Within the filling of voids (a learned potential's choice of filling), CoGeF₈ (No. 14) is found to have an inserted Li per f.u. of 1.

FeZrI (P-3m1) (no spin) was studied in r2SCAN+rVV10, where its formation energy from the elements equals -0.40 eV/atom.

ThBaAs₂ (No. 227) was studied in r2SCAN+rVV10, where its atomic volume equals 31.6 Å3/atom.

Within HSE06, LiPO3 (Pbcm) is found to have a calculated minimum direct band gap of 7.86 eV.

Fe₁₇Sc₂ (No. 166) was studied in r2SCAN, where its density equals 6.87 g/cc, its E_hull (compound itself excluded from the hull) equals 58 meV atom⁻¹, its cohesive energy equals 4.59 eV/atom and its total DOS at the Fermi energy equals 0.46 per eV per atom.

Within r2SCAN, Pt₂KSi (No. 123) (ISPIN = 1) is found to have a formation energy from the elements of -0.43 eV/atom.

MgTlPS₄ (No. 12) was studied in r2SCAN+rVV10, where its density equals 3.86 g/cc, its E_hull (compound itself excluded from the hull) equals 39 meV atom⁻¹ and its cohesive energy equals 3.61 eV/atom.

Within PBEsol, BeCu₂O₃ (No. 119) is found to have a W (frontier d-orbital bandwidth) of 1.47 eV, a largest hopping integral in the frontier d bands of 0.156 eV and an energy spread of the frontier d-orbital levels of 0.00 eV.

Na₂Al₂O₇B₂ (No. 163) was studied in r2SCAN, where its atomic volume equals 11.8 Å3/atom. In the lab, it shows a volume of 11.78 Å³/atom (diffraction).

Within HSE06, sodium silanide (No. 160) is found to have a calculated energy gap of 3.18 eV.

Within HSE06, TlBe₂BO₃F₂ (No. 155) is found to have a calculated energy gap of 5.58 eV.

Within r2SCAN+U, beta-sodium ferrite is found to have a maximum local magnetic moment of 3.70 μB, a μ_0M_s of 0.00 T and an E(lowest non-FM order) − E(FM) of -281.6 meV per magnetic atom. Experimentally, it has an ordered moment of 4.2 μB (β, for Fe, 290 K). Experimentally, NaFeO2 (R-3m) has a saturation moment per atom of 1.25 μB (in a saturating field, pulsed-field magnetization to 25 T).

Within r2SCAN, Lu₂EuO₄ (No. 62) is found to have a bulk elastic modulus of 135 GPa.

AgTl₂LiTe₂ (No. 115) (gap: HSE06, wavelength: 589, thickness: 500) was studied in r2SCAN+rVV10 with independent particles and HSE06's gap, where its high-frequency dielectric constant ε∞ in the independent-particle approximation equals 10.97.

CoMgH₃ (No. 62) (transition: Néel) was studied in r2SCAN linear response, where its Curie-Weiss temperature from linear response equals -1364 K, its width of the magnon spectrum calculated by linear response equals 554 meV and its magnon velocity from linear response equals 156.1 km s⁻¹.

Within a fit to the RPA's screening (on r2SCAN's bands), lithium aluminium hydride (No. 152) is found to have an inverse screening length of 1.10 Å⁻¹.